Calculated properties

crystal, symmetry, system, theory, remark, volume [Å³ per atom], lab value
Au1 Fe4 Mo1, F-43m, -1% equibiaxial strain in (001), MACE-MPA-0 (machine-learned potential), -, 12.6, -
1T-NiTe2, P-3m1, -, rVV10, -, 24.0, volume 22.94 Å³/atom (diffraction)
ScInAl2N4, Cmmm, at 1.5 GPa, MACE-MPA-0 (machine-learned potential), -, 10.5, -
As1 Hf1 Sb1 Zr1, P-3m1, -, PET-OMat-S (machine-learned potential), -, 22.3, -
Ca2YFe3O8, P4/mmm, -, PET-OMat-S (machine-learned potential), -, 12.6, -
Nb3 Ru1, Pm-3n, -, PBEsol, -, 16.6, -
Al6 As3 In2 N5, P3m1, -, PBEsol, -, 15.5, -
Co1 Ir2 Mo1 Si3 Zr2, Amm2, -, MACE-MPA-0 (machine-learned potential), -, 15.0, -
C5H4N2O2, P2_1/m, at 1 GPa, rVV10, -, 9.1, "C5H4N2O2 (P21/m) at ambient pressure: volume 10.17 Å³/atom (293 K, diffraction)"
In2 La1 Pt1, Cmcm, -, PET-MAD-S 1.6 (machine-learned potential), -, 23.6, -
BaTa2Se2S4, Cm, -, r2SCAN, -, 28.0, -
Cl2 O1 Se1, P2_1/m, at 2 GPa, rev-vdW-DF2, -, 21.1, -
TiCo, Pm-3m, -, MEAM (force field), -, 12.5, -
Ru, -, -, EAM (force field), -, 13.6, volume 13.55 Å³/atom (diffraction)
Ge1 Hf5 Sn2 Zr1, Amm2, -, SevenNet-0 (machine-learned potential), -, 21.6, -
Fe1 Mn3 Pd4, P4/mmm, -, PBEsol, not the ground state, 14.1, -
Al5 Ru2 Ti1, Cm, -, HSE06, -, 14.9, -
Ge3 O8 Sn5, P4mm, -2.4% equibiaxial strain in (001), rev-vdW-DF2, -, 16.0, -
Mo2Co3Al, Cmmm, at 2 GPa, vdW-DF2, -, 13.2, -
Si7 Y3, Cmmm, -, r2SCAN, -, 19.1, -
Fe3PtNi2, P3m1, -, LDA, -, 11.5, -
C4 Mo1 Ta3, I4/mmm, -, r2SCAN, -, 10.9, -
Ca2 Co1 Cu1 O4, Cmmm, -, CHGNet 0.3.0 (machine-learned potential), -, 12.5, -
Ba1 Pb2 Rh3, P6/mmm, -, r2SCAN, -, 22.3, -